Computed values

## PdK₂Se₁₀ (space group Pbam, No. 55)
PBE+D3 results
E_f: -0.37 eV/atom

## Ni₂Si (space group Pnma, No. 62)
revPBE results
E_f: -0.52 eV/atom
experiment: formation enthalpy -33.6 kcal/mol, or -0.486 eV/atom (298 K)

## GaF₃ (space group R3̄c, No. 167)
optB88-vdW results
E_f: -2.74 eV/atom
experiment: formation enthalpy -1163 kJ/mol, or -3.0134 eV/atom (298 K)

## Mn₃Si (space group Fm3̄m, No. 225)
PBEsol results
E_f: -0.33 eV/atom
experiment: formation enthalpy -103 kJ/mol (298 K)

## antifluorite K₂Se
MS2 results
E_f: -1.18 eV/atom
experiment: formation enthalpy -1.29 eV/atom (CaF2 structure (C1), 298 K)

## LiAl(PO4)(OH) (space group P-1)
HSE06 results
E_f: -2.46 eV/atom

## UAs2 (space group P4/nmm)
HSE06+D3 results
E_f: -0.99 eV/atom
experiment: formation enthalpy -251 kJ/mol (298 K)

## Ta₂K₃AsSe₁₁ (space group Cc, No. 9)
HSE06, corrected for spin-orbit coupling results
E_f: -0.82 eV/atom

## CsCl-type AlNi
vdW-DF3-opt2 results
E_f: -0.67 eV/atom
experiment: formation enthalpy -117 kJ/mol

## B20 CrSi
PBEsol results
E_f: -0.37 eV/atom
experiment: formation enthalpy -53.3 kJ/mol (298 K, Knudsen effusion mass spectrometry)

## BiTeI (space group P3m1, No. 156)
optB88-vdW results
E_f: -0.36 eV/atom
experiment: formation enthalpy -82.58 kJ/mol (298 K, EMF data of Aliev and Babanly 2008)

## GaMnFe₂ (space group Fm3̄m, No. 225)
PBE results
E_f: -0.07 eV/atom

## C15 Pt₂Ce
optB88-vdW results
E_f: -1.03 eV/atom

## pyrite-type SiAs2 (space group Pa-3)
optB88-vdW results
E_f: 0.08 eV/atom
experiment: SiAs2 (Pbam): formation enthalpy -0.03835 eV/atom (298 K, direct synthesis drop calorimetry)

## fluorite-type Ga₂Au
HSE06, corrected for spin-orbit coupling results
E_f: -0.26 eV/atom

## L12 Rh₃Ti
PBE results
E_f: -0.63 eV/atom

## antifluorite Rb₂S (space group Fm3̄m, No. 225)
HSE06 results
E_f: -1.08 eV/atom
experiment: formation enthalpy -83.2 kcal/mol (298 K)

## C15 LaPt2 (space group Fd-3m), on the r2SCAN structure
RPA results
E_f: -1.06 eV/atom

## NaTl-type AlLi
AM05 results
E_f: -0.14 eV/atom
experiment: formation enthalpy -48.1 kJ/mol (298 K)

## B19 PtTi (space group Pmma, No. 51)
MS2 results
E_f: -0.97 eV/atom

## spinel Cr₂ZnSe₄
LDA results
E_f: -0.47 eV/atom

## ZnDyCsTe₃ (space group Cmcm, No. 63)
vdW-DF3-opt2 results
E_f: -1.10 eV/atom

## cubic PrH₂
r2SCAN results
E_f: -0.72 eV/atom
experiment: formation enthalpy -200 kJ/mol (single crystal, 298 K)

## Na₆Si₃OS₈ (space group P2₁/c, No. 14)
PBE results
E_f: -1.21 eV/atom